Simulation summary

Si-III, under biaxial strain of +2% in the (001) plane, other dimensions fixed / DFT-r2SCAN / calculated energy gap 0.00 eV [experimental value: unstrained Si (Ia-3): band gap = 0.03 eV (far-infrared transmission)]
TiFePdSi2 (I-4m2) / DFT-PBE / density 6.201 g/cm3 / ⟨d_NN⟩ 2.422 Å / a 3.794 Å / cell parameter along the c axis 9.908 Å / mean distance between the titanium site and the 16 closest atoms 3.017 Å
NiSbS2Te2 (No. 187) / DFT-PBEsol / atomic volume 22.4 Å3/atom
HfSnO4 (No. 65) / PBE0@PBE / calculated minimum direct energy gap 5.110 eV
GaAl3P2As2 (No. 156) / DFT-PBEsol / frequency of the lowest Γ-point optical mode (negative values denote imaginary frequencies) 55.20 cm-1 / mean electronic dielectric constant ε_∞ 9.701 / direction-averaged n(0) 3.115
Sr2Ti2P2OF2 (I4/mmm) / LDA+SOC / N(E) within ~0.2 eV of E_F 0.436 states/eV per atom
HfSn3O8 (No. 121), external pressure of 2.5 GPa / optB88-vdW / CBM effective mass 0.24 m0
LaFeTe3 (No. 221) / r2SCAN+rVV10 / total magnetic moment per atom 0.67 μB/atom
WMoN2 (No. 58) / PET-OMat-S (machine-learned potential) / incompressibility 350 GPa
CdHgSeTe (No. 160), +0.5% [0001] uniaxial strain / DFT-PBEsol / a 4.465 Å / cell parameter along the c axis 21.95 Å / density 6.830 g/cm3 / ⟨d_NN⟩ 2.689 Å / min. Se–1NN distance 2.634 Å / maximum first-shell Se–neighbour separation r_max 2.707 Å
lonsdaleite (C) (No. 194) / DFT-PBE / a 2.512 Å / cell parameter along the c axis 4.180 Å / density 3.494 g/cm3 / ⟨d_NN⟩ 1.542 Å / min. C–1NN distance 1.542 Å / maximum first-shell C–neighbour separation r_max 1.565 Å [experimental value: a = 2.518, c = 4.183 Å (polycrystal, XRD Rietveld refinement); C (phase not stated): density = 3.5 g/cm³ (293 K, higher of two allotrope values)]
PbGeSi4N8 (No. 160) / GFN1-xTB (tight binding) / calculated minimum direct energy gap 2.054 eV
β-NiZn (Pm-3m) / DFT-PBEsol (remark: doubtful: it includes the strain energy of another functional's geometry) / E_form -0.25 eV/atom
Mg2Cd2HgS5 (No. 160), -2.25% [0001] uniaxial strain / DFT-PBEsol / atomic volume 23.8 Å3/atom
PbGe2Te3 (P-3m1) / PET-MAD-S 1.6 (machine-learned potential) / atomic volume 29.4 Å3/atom
MnPtAlSn (No. 216) / DFT-PBEsol (remark: doubtful: it includes the strain energy of another functional's geometry) / E_form 0.00 eV/atom